* RbAlGe₂O₆ (P1, no. 1): r2SCAN+rVV10 volume 16.1 Å³ per atom
* cesium hexafluorocobaltate(IV) (Fm-3m, no. 225): DFT-PBEsol width W of the frontier d bands 2.30 eV, strongest hopping in the frontier d bands 0.018 eV, spread of the frontier d orbitals' levels 2.13 eV
* Lu2CS (P63/mmc): DFT-r2SCAN net moment 0.00 μB per atom
* NaCd2GaTe4 (I-4m2): HSEsol calculated band gap 0.00 eV
* VW₄Si₂B (I4/mcm, no. 140): DFT-r2SCAN volume 13.1 Å³ per atom
* NaLaOsN4 (P21): DFT-r2SCAN density 5.03 g/cm³, energy above competing phases 60 meV/atom, cohesive energy 5.12 eV/atom
* LiNiPtGe (Pmmm): DFT-r2SCAN calculated band gap 0.00 eV
* In₂Se₂S (R3m, no. 160): a fit to the RPA's screening (on r2SCAN's bands) inverse range of the screening 1.21 Å⁻¹
* Ti2ZnB2 (P-6m2): DFT-PBE density 5.02 g/cm³, energy above competing phases 65 meV/atom, cohesive energy 5.49 eV/atom, states at Fermi level 0.66 per eV per atom
* AgNiCrF₆ (F-43m, no. 216): r2SCAN+U density 4.68 g/cm³, energy above competing phases 36 meV/atom
* antiperovskite Ba₃SnO (Pm-3m, no. 221), (110) facet: DFT-PBE surface energy 0.42 J/m²
* cesium tetrafluoroberyllate (Pnma, no. 62): DFT-r2SCAN volume 19.1 Å³ per atom
* ordered TeI₀.₅Br₀.₅ (Cm, no. 8): r2SCAN+rVV10 volume 37.2 Å³ per atom
* Rb₂NiBr₅ (P4/mmm, no. 123): r2SCAN+rVV10 volume 32.6 Å³ per atom
* MnCl2 (Pnnm): r2SCAN+U+rVV10 energy of formation -1.63 eV per atom [experimental value: MnCl2 (R-3m): formation enthalpy = -481.4 kJ/mol (298 K, quoted from the National Bureau of Standards tables)]
* AgCr₂S₄ (R3m, no. 160): DFT-r2SCAN (remark: the magnetic order is undecided) net moment 0.72 μB per atom
* Cs2HgSn (Cmcm): DFT-HSE06 calculated band gap 0.69 eV
* K₅Ag₃F₁₂ (R-3, no. 148): DFT-r2SCAN volume 16.6 Å³ per atom
* ScTaIr₂ (I4/mmm, no. 139): DFT-PBE net moment 0.00 μB per atom
* Lu₄N₂S₃ (Pnnm, no. 58): DFT-HSE06 energy of formation -2.00 eV per atom
* Rb3Au3Sb2 (R-3m): DFT-r2SCAN density 6.73 g/cm³, energy above competing phases -34 meV/atom, cohesive energy 2.75 eV/atom
* Ag₂SiP₂ (I-42d, no. 122): GLLB-SC calculated excess of the least direct gap over the band gap in GLLB-SC 0.04 eV
* NeVOF₂ (P4mm, no. 99): DFT-r2SCAN net moment 0.00 μB per atom
* BeAl2GeO6 (P21): DFT-r2SCAN bulk modulus 235 GPa